Calculated properties

Formula  Space group  Case  Functional  Remark  Theoretical smallest direct gap [eV]  experiment
trigonal Al5GaN6 (10-10) surface  P31m  film thickness 4.7 Å  WC  -  1.987  -
cassiterite (stannic oxide)  -  -  DFT-r2SCAN  -  1.612  band gap = 3.5 eV (rutile)
Ge2Si3  C2/m  (110) surface, 7.7 Å film, hydrogen-capped  GLLB-SC  -  2.478  -
trigonal Al2InAs3 (11-20) surface  P3m1  film thickness 8.3 Å  optB86b-vdW  -  1.340  -
orthorhombic GaIn2AsSb2 (010) surface  Imm2  film thickness 20.2 Å  DFT-PBEsol  doubtful: the gap is so narrow that the bands may be crossed or inverted  0.060  -
trigonal bismuth tribromide (BiBr3)  P-31m  -  HSE03  -  3.148  -
orthorhombic auric sulfide (Au2S3)  Fdd2  (010) surface, film thickness 10.8 Å  HSE06@PBE  doubtful: the step to a band edge, which was taken from another method's bands, may not hold here  1.053  -
vacancy-ordered double perovskite cesium hexachlorotitanate (111) surface  -  film thickness 5.9 Å  DFT-PBE  -  2.402  -
monoclinic ordered W0.5Mo0.5Te2  Cm  nanosheet, 2-layer-thick film  PBE0@PBE  -  2.195  -
rhombohedral HgCd3SeTe3 (11-20) surface  R3m  film thickness 11.3 Å  DFT-PBEsol  -  0.960  -
wurtzite indium(III) nitride (11-20) surface  -  film thickness 9.0 Å  HSEsol  -  1.119  bulk InN (wurtzite, P63mc): band gap = 0.7 eV (298 K, approximate)
α-CdSO4  Pmn21  (100) surface, 9.9 Å film  PW91  -  3.068  -
Li2PbGeS4  I-42m  -  HSE06@PBE  -  3.083  -
trigonal Pb6S5Se  P-3m1  -  DFT-HSE06  -  0.736  -
rhombohedral GaInSSe  R3m  nanosheet, 2-layer-thick film  rSCAN  -  1.661  -
SnS2  Fd-3m  (001) surface, 10.4 Å film  HSE06@PBE  -  1.788  bulk SnS2 (CdI2 type (C6), P-3m1): smallest direct gap = 2.88 eV (direct transition, optical absorption)
monoclinic SnSSe  C2/m  -  DFT (LDA)  -  0.899  -
monoclinic ordered Ga0.25Al0.75N (010) surface  Cm  film thickness 7.8 Å  DFT-PBE  -  2.455  Ga0.25Al0.75N (alloy, wurtzite, P63mc): band gap = 5.25 eV (film, 300 K, deep-UV photoluminescence)
In2WO6  P42/mnm  -  DFT-HSE06  -  2.943  -
Sb2Se3  Pnma  sheet, 2 layers  GLLB-SC  -  1.616  bulk Sb2Se3 (Pnma): smallest direct gap = 1.22 eV
trigonal GaIn2As3 (11-20) surface  P3m1  film thickness 4.2 Å  PBE+D3  -  1.903  -
beta-lithium sulphate (001) surface  -  film thickness 8.0 Å  HSE06@PBE  -  7.445  -
Al6C3SeS2  -  (10-10)-oriented film, film thickness ca. 10 Å, Miller–Bravais indices {11-20} in the hexagonal parent, Ga substitution at the outermost Al positions  DFT-PBEsol  -  1.446  -
zinc blende ZnSe (110) surface  -  film thickness 8.1 Å  HSE06@PBE  -  2.755  ZnSe (F-43m): band gap = 2.7 eV (p-type)